Simulation summary

With r2SCANh, we obtain for 15R-ZnS (R3m) a static dielectric constant of 8.2. Experiment gives ZnS (F-43m) a static permittivity of 8.9 (300 K, oscillator fit to infrared reflectivity).
Calculations on LuBO3 (P63/m) with PBE0 yield a static dielectric constant of 7.7.
Calculations on monoclinic La6O6(O2)5 (C2/m) with r2SCAN+rVV10, with HSE06's ε∞ yield a static dielectric constant of 18.6.
Calculations on orthorhombic CsLuCdSe3 (Cmcm) with HSEsol yield a static dielectric constant of 11.8.
With r2SCANh, we obtain for triclinic HgZnSi2As3P (P1) a static dielectric constant of 13.8.
With DFT-HSE06, we obtain for TiWO5 (P-1) a static dielectric constant of 33.3.
Calculations on monoclinic SrSc4Si5O17 (P21/m) with r2SCAN0 yield a static dielectric constant of 9.2.
With DFT-r2SCAN, we obtain for monoclinic Hf2TiO6 (C2/c) a static dielectric constant of 17.7.
With DFT-HSE06, we obtain for triclinic ZnTaNbO6 (P1) a static dielectric constant of 17.0.
Calculations on tetragonal PbLa2Se4 (I-42d) with HSEsol yield a static dielectric constant of 40.2.
With r2SCAN+rVV10, we obtain for rhombohedral Na2Pb2Te3 (R-3m) a static dielectric constant of 74.9.
With DFT-HSE06, we obtain for monoclinic LaGdCuTiO6 (P21) a static dielectric constant of 32.4.